First-principles data

* hexagonal TaB2: DFT (PBEsol) mean atomic volume 9 Å³/atom [experiment: volume = 8.90 Å³/atom (diffraction)]
* ordered Mg0.5Zn0.5O in C2/m, no. 12, +1.5% biaxial strain parallel to (001): DFT (PBEsol) CBM effective mass 0.25 m₀
* ordered Cs0.5K0.5CaAs in Pmmm, no. 47: PET-MAD-S 1.6 (machine-learned potential) bulk elastic modulus 25 GPa
* ordered Si1.5Ge0.5Ga in F222, no. 22, using the Si3GeTa2 cell parameters: r2SCAN meta-GGA DOS within ~0.2 eV of EF 0.412 states/eV per atom
* CrSbS3, two-dimensional (2D) nanosheet, ε_biax = -1.2% in plane: DFT (PBEsol) mean NN distance 2.389 Å, height difference Δz between the highest and lowest atoms 6.329 Å, shortest S–X distance (X in the first shell) 2.209 Å, longest center-to-vertex distance in the S coordination polyhedron 2.618 Å
* ordered Hf0.75Zr0.25O2 in P1, no. 1, +1.5% biaxial strain parallel to (001): optB88-vdW calculated smallest valence-to-conduction band gap at the same k-point 4.349 eV
* AgTaO3 in R-3c, no. 167: DFT-LDA calculated band-gap energy 1.8 eV
* ordered In0.75Al0.25P in I-43m, no. 217: DFT-LDA mean atomic volume 19 Å³/atom
* Ba4Ni2In2O9 in Fmmm, no. 69: PBE+U highest spin magnetic moment among all atomic sites 1.600 μB
* InGe2SbS5, two-dimensional (2D) nanosheet: DFT (PBE) (remark: doubtful) EA 4.7 eV
* InAlSn2O6 in R3, -0.5% biaxial strain in the (0001) plane: DFT (PBEsol) harmonic mean of the directional hole effective masses 2.247 m₀, energy difference ΔE with respect to the unstrained lattice 0.610 meV/atom, mean biaxial stress (tension positive) -1.361 GPa
* Co2Al in P-3m1, no. 164: EAM (force field) second-order elastic constant C44 44.57 GPa, polycrystalline Poisson's ratio ν (Hill average) 0.357, longitudinal sound speed in the polycrystalline material 5.983 km s⁻¹, transverse wave speed cT in a polycrystalline solid 2.819 km s⁻¹, Debye temperature from elastic constants 408.5 K
* BiBr in C2/m, no. 12: HSE06@PBE calculated band-gap energy 1.0 eV
* Ta5MoC3N3 in P3m1, -2% uniaxial strain along [11-20]: DFT (PBEsol) DOS within ~0.4 eV of EF 0.334 states/eV per atom, energy difference ΔE with respect to the unstrained lattice 7.990 meV/atom, uniaxial stress (tension positive) -11.66 GPa
* PbAl2S4 in Cccm, +2% biaxial strain in the (001) plane: PET-OMat-S (machine-learned potential) mean atomic volume 24 Å³/atom
* BiNbO4 in Pnna, no. 52: DFT (PBE) mean atomic volume 14 Å³/atom [experiment: volume = 13.83 Å³/atom (diffraction)]
* Ba2SbNbO6 in P4/mmm: SCAN (remark: doubtful) DOS within ~0.2 eV of EF 0.142 states/eV per atom
* Sr3Fe2O5Br2 in I4/mmm, +1.5% biaxial strain in the (001) plane: optB88-vdW (remark: not the ground state) calculated band-gap energy 0.0 eV
* ordered Si0.5Ge0.25Sn0.25 in P3m1, no. 156: r2SCAN meta-GGA DOS within ~0.2 eV of EF 0.065 states/eV per atom
* Pt5AgCu3Al3 in P2/m: DFT (PBEsol) DOS within ~0.4 eV of EF 0.220 states/eV per atom
* ordered Sr0.5Ca0.5S in R-3m, no. 166: DFT-LDA lattice parameter a 4.061 Å, cell length c 19.91 Å, crystallographic density Dx 3.359 g/cm³, mean NN distance 2.847 Å
* MgCoO2 in R-3m: DFT-LDA magnetic moment per atom 0.8 Bohr magnetons per atom
* Cd2Zn2S3Se in P3m1: Stillinger-Weber (force field) mean atomic volume 23 Å³/atom
* La5YO9 in P3m1, no. 156: DFT (PBE) formation energy from the elements -3.4 eV/atom